DFT results

formula  symmetry  case  functional  remark  result  observed
zincblende GaN  -  at 12 GPa  PET-OMAD-S (machine-learned potential)  without LO-TO splitting  highest Γ-point phonon frequency 581 cm⁻¹  GaN (F-43m) at ambient pressure: highest zone-centre phonon 552 cm⁻¹
BeZn4SSe4  R3m  -  r2SCAN+D4+SOC  -  V/N 21 Å^3/atom  -
ScInPbCl6  P312  on the lattice of ScInPbBr6  HSE06  without LO-TO splitting  highest Γ-point phonon frequency 251 cm⁻¹  -
tetragonal LuZnGa5  P4/mmm, #123  -  BEEF-vdW  -  V/N 20 Å^3/atom  -
triclinic NaAlP2Se3S3  P1, #1  -  HSE06+D3  -  calculated E_g^dir 3.426 eV  -
cubic NbCoCu4  F-43m, #216  -  PBEsol  -  Poisson's ratio from the Hill-averaged bulk and shear moduli 0.327; speed of sound (longitudinal, polycrystalline) 5.717 km/s; transverse elastic wave velocity in the polycrystal 2.897 km/s; Debye temperature from elastic wave velocities 420.9 K  -
orthorhombic Mo2RuNi  Pmm2, #25  -  PBEsol  -  E_f 0.0 eV/atom  -
tetragonal NiCu2Al4  I4/mmm, #139  -  LDA  -  calculated band gap 0.0 eV  -
trigonal BaCaAu2Ag2  P-3m1, #164  at 2 GPa  PBEsol  -  lowest Γ-point phonon frequency excluding acoustic modes (imaginary reported as negative) 53.57 cm⁻¹  -
AlInGaAsP2  C2221  -  SOGGA  -  conduction-band effective mass 0.12 m₀  -
B3 ZnO  -  +3% uniaxial strain along [001]  r2SCAN  -  crystal density 5.671 g/cm³; mean nearest-neighbor separation 1.979 Å; shortest O nearest-neighbour distance 1.979 Å; longest O–neighbour distance in the first coordination sphere 1.979 Å; average transverse strain -1.334 %  unstrained ZnO (hexagonal, P63mc): density 5.66 g/cm³
tetragonal CsRbGeBr2Cl2  I4mm, #107  -  HLE17  -  harmonic average of the effective mass of holes over crystal directions 0.273 m₀  -
hcp Sc  -  -  PBEsol  -  electronic density of states near the Fermi level (within about 0.4 eV) 1.697 states/eV per atom; intraband plasma frequency ω_p (isotropic average) 3.947 eV; unscreened plasma energy in the basal plane 3.220 eV; ħω_p,c 5.100 eV; ⟨ρλ⟩ (orientational average) 8.687 10⁻¹⁶ Ω m²; basal-plane resistivity scaling figure of merit (ρ_0λ) 13.58 10⁻¹⁶ Ω m²  -
CaO2  Cmcm  -  r2SCAN  -  lattice parameter along the a axis 4.479 Å; b 8.215 Å; c lattice constant 4.558 Å; crystal density 2.855 g/cm³; mean nearest-neighbor separation 1.789 Å  CaO2 (I4/mmm): density 3.23 g/cm³
rhombohedral RbOsF6  R-3m, #166  -  HSE06  doubtful  maximum spin magnetic moment on a single atom 1.726 Bohr magnetons; harmonic average of the effective mass of holes over crystal directions 6.547 m₀  -
tetragonal B3N2Sb  P-4m2, #115  -  r2SCAN  -  E_f 0.0 eV/atom  -